{"formula": "CuSnO2", "sg": "C2/m", "xc": "r²SCAN+D3(BJ)", "net magnetic moment μ [μB per atom]": 0.00}
{"formula": "Hg₂Zn₅S₅Se₂", "sg": "R3m", "case": "biaxially strained by +1.6% in the (0001) plane, cell otherwise fixed", "xc": "HSE06", "nearest-neighbor distance averaged over all atoms [Å]": 2.412, "min. S–1NN distance [Å]": 2.352, "distance from S to its farthest first-shell neighbor [Å]": 2.558}
{"formula": "β-Nb2C", "sg": "P-31m", "case": "-3% uniaxial strain along [11-20]", "xc": "PBEsol", "DOS near EF (about ±0.2 eV) [states/eV per atom]": 0.444, "total energy per atom referenced to zero strain [meV/atom]": 12.89, "uniaxial tensile stress (negative in compression) [GPa]": -9.741}
{"formula": "C2F6O", "sg": "P21/m", "xc": "evGW0@r²SCAN", "calculated minimum vertical band gap [eV]": 10.58}
{"formula": "Fr2PdF5", "sg": "P4/mmm", "case": "-1% biaxial strain in the (001) plane", "xc": "PET-MAD-S 1.6 (machine-learned potential)", "total energy per atom referenced to zero strain [meV/atom]": 0.568, "avg. in-plane stress (+ = tension) [GPa]": -0.418}
{"formula": "NaLiHfTeO6", "sg": "R3", "xc": "r2SCAN", "calculated E_gap [eV]": 3.70}
{"formula": "C₁₂H₂₀CoN₂O₁₂", "sg": "C2/m", "xc": "rVV10", "largest atomic spin magnetic moment [μB]": 2.618}
{"formula": "TaPt3", "sg": "Fm-3m", "xc": "r2SCAN", "V/N [Å^3/atom]": 15.9, "measured": "TaPt3 (Pmmn): volume 15.39 Å³/atom (diffraction)"}
{"formula": "C₁₈H₁₂N₄", "sg": "P1̄", "case": "biaxially strained by +3% in the (001) plane, cell otherwise fixed", "xc": "r²SCAN+rVV10", "calculated minimum vertical band gap [eV]": 1.871}
{"formula": "MgZnHg₂Te₄", "sg": "I4̄2m", "xc": "PBEsol", "me* [mₑ]": 0.04}
{"formula": "B20 CrGe", "sg": "P213", "case": "spins parallel", "xc": "r2SCAN", "net magnetic moment μ [μB per atom]": 0.97}
{"formula": "Cs₂AlGaC₄O₁₂", "sg": "P1̄", "case": "uniaxially strained by -1% along [100]", "xc": "RS-DDH", "calculated E_gap [eV]": 7.98}
{"formula": "SnPt₃Se₈", "sg": "P3̄m1", "xc": "r²SCAN+D3(BJ)", "E_form [eV per atom]": -0.44}
{"formula": "Ir3PtNi2", "sg": "P3m1", "xc": "PBEsol", "net magnetic moment μ [μB per atom]": 0.25}
{"formula": "ScHf₃C₂Te₂", "sg": "P3m1", "xc": "MACE-MPA-0 (machine-learned potential)", "V/N [Å^3/atom]": 17.6}
{"formula": "C₂H₄N₄", "sg": "P2₁/c", "xc": "r²SCAN+D3(BJ)", "harmonic average of the effective mass of holes over crystal directions [mₑ]": 4.856}